{"formula": "MgAl₂S₄", "sg": "Pmn2₁, #31", "xc": "r2SCAN", "formation energy from the elements [eV atom⁻¹]": -1.38}
{"formula": "V₃Tc₂F₁₅", "sg": "P1, #1", "xc": "r2SCAN+U", "formation energy from the elements [eV atom⁻¹]": -2.79}
{"formula": "Hf₃TaC₄", "sg": "Pm3̄m, #221", "xc": "r2SCAN", "formation energy from the elements [eV atom⁻¹]": -1.00}
{"formula": "P₃N₃Br₈", "sg": "Cm, #8", "xc": "r2SCAN+D4", "formation energy from the elements [eV atom⁻¹]": -0.33}
{"formula": "Ca₅Mn₂O₈", "sg": "Immm, #71", "xc": "r2SCAN", "formation energy from the elements [eV atom⁻¹]": -2.81}
{"formula": "PdI₂Br", "sg": "C2, #5", "xc": "r2SCAN", "formation energy from the elements [eV atom⁻¹]": -0.25}
{"formula": "La₃Au₃As₄", "sg": "C2/m, #12", "xc": "r2SCAN+rVV10", "formation energy from the elements [eV atom⁻¹]": -1.09}
{"formula": "LiB₂H₆", "sg": "P2, #3", "xc": "PBE", "formation energy from the elements [eV atom⁻¹]": -0.21}
{"formula": "AuCN", "sg": "P6mm, #183", "xc": "r2SCAN+rVV10", "formation energy from the elements [eV atom⁻¹]": 0.38}
{"formula": "TlTaO₃", "sg": "Pm3̄m, #221", "xc": "r2SCAN", "formation energy from the elements [eV atom⁻¹]": -2.38}
{"formula": "LuOCl", "sg": "Pmmn, #59", "xc": "r2SCAN+D4", "formation energy from the elements [eV atom⁻¹]": -3.38, "lab value": "LuOCl (R-3m): formation enthalpy -3.39 eV/atom (powder, 298 K, oxide melt drop solution calorimetry)"}
{"formula": "La9Co", "sg": "P-3m1", "xc": "r2SCAN", "formation energy from the elements [eV atom⁻¹]": -0.02}
{"formula": "Ce₂Rh₂In", "sg": "P4/mbm, #127", "xc": "r2SCAN", "formation energy from the elements [eV atom⁻¹]": -0.82}
{"formula": "KAuSe₂", "sg": "P4/mbm, #127", "xc": "HSEsol", "formation energy from the elements [eV atom⁻¹]": -0.64}
{"formula": "BaCdO2", "sg": "P3121", "xc": "r2SCANh", "formation energy from the elements [eV atom⁻¹]": -1.98}
{"formula": "CsMnSbO₄", "sg": "P4/nmm, #129", "xc": "r2SCAN+U", "formation energy from the elements [eV atom⁻¹]": -1.79}
{"formula": "CsCrICl₂", "sg": "Pnma, #62", "xc": "r2SCAN+rVV10", "formation energy from the elements [eV atom⁻¹]": -1.61}
{"formula": "C₃NI", "sg": "P2₁/m, #11", "xc": "r2SCAN+rVV10", "formation energy from the elements [eV atom⁻¹]": 0.85}
{"formula": "FeNiGe", "sg": "P6₃/mmc, #194", "xc": "r2SCAN", "formation energy from the elements [eV atom⁻¹]": -0.13}
{"formula": "KCu₃S₂", "sg": "P3̄m1, #164", "case": "no spin", "xc": "PBE", "formation energy from the elements [eV atom⁻¹]": -0.53}
{"formula": "(ICl₃O)(Cl₂)", "sg": "Cm, #8", "xc": "HSE06+D3", "formation energy from the elements [eV atom⁻¹]": -0.09}
{"formula": "K2Be2Ir2O9", "sg": "P-3m1", "xc": "r2SCAN", "formation energy from the elements [eV atom⁻¹]": -1.47}
{"formula": "PuMn₂Ge₂", "sg": "I4/mmm, #139", "xc": "r2SCAN", "formation energy from the elements [eV atom⁻¹]": -0.52}
{"formula": "Li₅Ni₂SbO₈", "sg": "C2/m, #12", "xc": "r2SCAN+U", "formation energy from the elements [eV atom⁻¹]": -1.79}
{"formula": "Y₂ZnPbBi", "sg": "R3̄m, #166", "xc": "r2SCAN", "formation energy from the elements [eV atom⁻¹]": -0.78}
{"formula": "TmAu2", "sg": "Imma", "xc": "PBE", "formation energy from the elements [eV atom⁻¹]": -0.77}
{"formula": "Rb₂AgVS₄", "sg": "Fddd, #70", "xc": "r2SCAN", "formation energy from the elements [eV atom⁻¹]": -1.11}
{"formula": "CsTl₃F₄", "sg": "Pmc2₁, #26", "xc": "r2SCAN", "formation energy from the elements [eV atom⁻¹]": -2.11}
{"formula": "NiTi₄S₈", "sg": "C2/m, #12", "xc": "r2SCAN", "formation energy from the elements [eV atom⁻¹]": -1.42}
{"formula": "Sr₃Mn₂O₆", "sg": "R3̄m, #166", "xc": "r2SCAN+U", "formation energy from the elements [eV atom⁻¹]": -2.44}
{"formula": "CoO₂", "sg": "Pbcn, #60", "xc": "r2SCAN+rVV10", "formation energy from the elements [eV atom⁻¹]": -1.17}
{"formula": "BaMgSn", "sg": "P4/nmm", "xc": "r2SCANh", "formation energy from the elements [eV atom⁻¹]": -0.72}